Task: estimate the DFT-HSE06 result for a neutral Li interstitial in EuCl2 (space group Pnma) (24-atom cell).
Answer: computed largest gap near EF 2.263 eV, computed gap between the highest occupied and lowest unoccupied levels 0.411 eV, net magnetic moment of the simulation cell (spin only) 57 μ_B and largest on-site spin moment 7.025 μ_B

Q: What does rev-vdW-DF2 give for Sb substituting for As in Sr2Ru2As2N (space group C2/m) (1 in 8) (remark: doubtful: it includes the strain energy of another functional's geometry)?
A: The energy of substitution is 0.8 eV.

Q: What does PET-OMat-S (machine-learned potential) give for Au1 B2 Cu1 S4 (space group P1)?
A: The isotropic aggregate VS is 2.426 km/s and the Debye characteristic temperature from elastic data is 311.7 K.

Q: What does TASK give for a (110) slab of MoO2 (molybdenum dioxide) (space group Fm-3m) (8.7 Å film)?
A: The net magnetic moment μ is 0.7 μB/atom.

Q: What does SCAN+rVV10 give for N substituting for S in BaIn2S2Se2 (space group Cccm) (1 in 8) (remark: doubtful: it includes the strain energy of another functional's geometry)?
A: The energy of substitution is 3.7 eV.

Task: estimate the DFT-HSE06 result for Ir substituting for In in thortveitite-type In2Ge2O7 (space group C2/m) (1 in 6).
Answer: computed gap between the highest occupied and lowest unoccupied levels 1.916 eV

Q: What does DFT-PBEsol give for neutral F_{i} in magnesium cadmium zinc sulfide (Mg2Cd3Zn3S8) (space group Pm) (32-atom cell, from the pure elements)?
A: The ΔEf is -2.3 eV.

Q: What does DFT-PBEsol give for RhPtNi2 (space group I-4m2)?
A: The enthalpy of formation is 0.0 eV/atom.

Q: What does PET-OMat-S (machine-learned potential) give for the Nb-W-Mo compound Nb2W2Mo (space group Fmm2)?
A: The enthalpy of formation is 0.0 eV/atom.

Q: What does DFT-HSE06 give for S substituting for Br in vacancy-ordered double perovskite Cs2TeBr6 (space group Fm-3m) (1 in 24)?
A: The computed largest gap near EF is 2.364 eV and the computed gap between the highest occupied and lowest unoccupied levels is 0.000 eV.
When undoped Cs2TeBr6 (Fm-3m) is measured, the optical gap is 1.9 eV (powder, absorption edge).

Task: estimate the DFT-PBEsol result for a (100) slab of zirconium platinum silicide (Zr2PtSi2) (space group P4/mbm) (12.7 Å film).
Answer: density of states N(E) averaged over approximately EF ± 0.2 eV 0.537 states/eV per atom

Task: estimate the r²SCAN+SOC result for neutral B_{i} in Au-In compound Au3In4 (space group C2/m) (28-atom cell).
Answer: density of states N(E) averaged over approximately EF ± 0.4 eV 0.339 states/eV per atom

Task: estimate the DFT-HSE06 result for a (100)-oriented Ge1 Ir1 La1 N1 surface (space group P4/nmm) (12.1 Å film).
Answer: density of states N(E) averaged over approximately EF ± 0.2 eV 0.198 states/eV per atom

Q: What does MS1 give for neutral Ti_{Ru} (next to 8 Ru and 4 Ti) in Ti-Nb-Ru compound TiNbRu6 (space group P4/mmm) (32-atom cell)?
A: The density of states N(E) averaged over approximately EF ± 0.4 eV is 1.087 states/eV per atom.

Q: What does SevenNet-0 (machine-learned potential) give for Co2 Ge2 Mo1 Si1 Ti3 (space group Pm)?
A: The VRH shear modulus G is 39.37 GPa, the polycrystalline Young's modulus (Hill) is 109.2 GPa, the largest normal-mode wavenumber at the simulation cell's Brillouin-zone center is 350.1 cm^-1, the Poisson's ratio νH in the Hill approximation is 0.388, the longitudinal sound speed in the polycrystalline material is 5.598 km/s and the isotropic aggregate VS is 2.399 km/s.

Q: What does MS1 give for neutral Hg_{i} in magnesium cadmium mercury sulfide (MgCd2HgS4) (space group Pm) (32-atom cell)?
A: The computed largest gap near EF is 1.284 eV and the computed gap between the highest occupied and lowest unoccupied levels is 1.284 eV.

Q: What does DFT-PBEsol give for Cu_{Zn} in Nb-Mo-Zn compound Nb2MoZn (space group P4/mmm) (25% Cu)?
A: The density of states N(E) averaged over approximately EF ± 0.4 eV is 0.595 states/eV per atom.

Q: What does DFT-r2SCAN give for a neutral La vacancy (site 1 of 4) in La7Ir2Te2 (space group Imm2) (33-atom cell, from the pure elements)?
A: The ΔEf is 1.6 eV.

Task: estimate the DFT (LDA) result for Al2 As1 Sb1 (space group Pmc21) (remark: without LO-TO splitting).
Answer: highest optical phonon frequency at Γ 354 cm^-1

Task: estimate the DFT-PBEsol result for ScNbC2 (space group P63/mmc).
Answer: enthalpy of formation -0.6 eV/atom

Q: What does N12 give for the (11-20) surface of ZnAlAsS (space group R3m) (5.9 Å film)?
A: The valence band maximum below the vacuum level is 5.3 eV.

Q: What does GW (G₀W₀@r²SCAN) give for a sheet of CaPb2Br6 (space group C2/m) (1 layer)?
A: The computed band gap is 5.5 eV.

Task: estimate the DFT-r2SCAN result for a (11-20)-oriented As1 Au1 C2 Mn4 surface (space group P-6m2) (4.4 Å film).
Answer: density of states N(E) averaged over approximately EF ± 0.2 eV 0.368 states/eV per atom, near-EF spin polarization -22.32 % and largest on-site spin moment 3.244 μ_B

Q: What does BEEF-vdW give for Nb3Co2Cu (space group P4/mmm)?
A: The density of states N(E) averaged over approximately EF ± 0.4 eV is 1.052 states/eV per atom.